{"compound": "PbZrO3", "space_group": "P4mm", "method": "HSEsol", "theoretical lowest direct band-gap energy E_dir [eV]": 3.656}
{"compound": "2H-tungsten diselenide", "method": "r2SCAN+rVV10", "remark": "without LO-TO splitting", "top zone-centre optical mode [cm-1]": 310, "expt.": "highest zone-centre phonon = 310 cm⁻¹ (resonant Raman scattering)"}
{"compound": "SiGe", "space_group": "R-3m, #166", "method": "PBE", "a-axis length [angstrom]": 3.960, "c lattice constant [angstrom]": 19.42, "density [g/cc]": 3.805, "mean NN distance [angstrom]": 2.415}
{"compound": "Cd6S4SeTe", "space_group": "P3m1, #156", "method": "PBEsol", "V/N [Å3/atom]": 26.8}
{"compound": "HfMoN2", "space_group": "P-6m2, #187", "system": "at a pressure of 3 GPa", "method": "MACE-MPA-0 (machine-learned potential)", "V/N [Å3/atom]": 10.9}
{"compound": "rock-salt nickel oxide", "system": "(110)-plane biaxial strain: -0.8%", "method": "PBEsol", "remark": "not the ground state", "magnetic moment per atom [μB per atom]": 0.79}
{"compound": "BaPbV2Se6", "space_group": "P-6m2", "system": "at 2 GPa", "method": "PBE", "change in cell volume [%]": -4.180}
{"compound": "layered LiCoO2", "space_group": "R-3m", "method": "r2SCAN", "ΔH_f [eV/atom]": -1.80, "expt.": "formation enthalpy = -679.6 kJ/mol (powder, 300 K)"}
{"compound": "gallium antimonate", "space_group": "P3_121, #152", "method": "HSE06@PBE", "theoretical band gap E_g [eV]": 3.89}
{"compound": "Sc5AlN6", "space_group": "C2/m", "method": "SevenNet-0+D3(BJ) (machine-learned potential)", "wavenumber of the lowest-lying optical phonon at the Brillouin zone centre (negative if imaginary) [cm-1]": 152.6}
{"compound": "W2S3Te", "space_group": "Pmc21", "system": "-2.4% uniaxial strain along [100]", "method": "PBE+D3(BJ)", "wavenumber of the lowest-lying optical phonon at the Brillouin zone centre (negative if imaginary) [cm-1]": 28.00, "relative permittivity ε_r (electronic contribution, averaged over directions)": 13.05, "directionally averaged long-wavelength refractive index": 3.613}
{"compound": "WMoO6", "space_group": "Cmm2, #35", "system": "under uniaxial strain of +1.5% in the [001] direction", "method": "PBEsol", "strain-induced change in total energy [meV atom⁻¹]": 0.982, "uniaxial stress (tension positive) [GPa]": 1.412}